the study of a defect (r²SCAN+rVV10, against HSE06's band edges, with one trapped carrier's self-interaction removed) gives Na on the Cd site (Na(Cd)) in CdInPSe (R3m) an energy of formation of the defect with the Fermi energy at the gap centre, in the growth limit that favours it of 1.25 eV. r²SCAN+rVV10 gives β-CdP2 (P43212) a cell volume per atom of 23.1 Å3/atom. As measured, it has a volume of 23.04 Å³/atom (diffraction). HSE06 hybrid DFT predicts that K₄SnCl₆ (R-3c) has a calculated minimum direct band gap of 4.57 eV. r2SCAN meta-GGA predicts that Ce₃As₂S (Immm) has a formation energy from the elements of -1.98 eV/atom. r2SCAN meta-GGA gives γ-CuTi-type ZrAg a calculated band gap of 0.00 eV. r2SCAN meta-GGA gives a (1 0 3)-oriented surface of LaPt₂Si₂ (P4/nmm) a work function φ of 3.90 eV. r²SCANh gives ordered ZnTe₀.₀₆₂₅Se₀.₉₃₇₅ (Cm) a formation energy from the elements of -0.88 eV/atom. DD-RSH-CAM with spin-orbit coupling predicts that Ba₂Sr(AsO₄)₂ (R-3m) has an offset of the lowest direct gap above the band gap calculated with DD-RSH-CAM of 0.22 eV. r²SCAN+rVV10 gives Tl4TeSe5 (I4/m) a formation energy from the elements of -0.27 eV/atom. HSE06+D3 predicts that HoBiTe₃ (R3m) (remark: 4f levels left out) has a calculated band gap of 1.11 eV. r²SCAN+rVV10 predicts that Y₂Se₂S (Immm) has an elastic shear modulus of 28 GPa and a Young's modulus of 72 GPa. r2SCAN meta-GGA gives NbMn₂ Laves phase (nonmagnetic calculation) a mass per unit volume of 8.69 g/cc, a cohesive energy per atom of 4.14 eV/atom and a DOS at the Fermi level of 1.526 per eV per atom. HSE06 hybrid DFT gives InSiS₃ (P-31m) a calculated band gap of 2.23 eV. r2SCAN meta-GGA gives the (10-10) surface of Ru7B3 (P63mc) a work function φ of 4.74 eV. r2SCAN meta-GGA predicts that interstitial Zn in Sc4In2O9 (P-3c1) has a Zn–host binding energy for a single guest atom of -4.90 eV, an insertion voltage V_ins (one Zn atom added) of -2.45 V, a volume change on inserting one Zn atom of 15.8 Å3 and a Zn-induced change in net cell magnetic moment (one atom added) of 0.00 μ_B. r²SCAN+rVV10 gives H₁₄SiC₄N₂F₆ (P-1) a magnetization M of 0.00 μB per atom.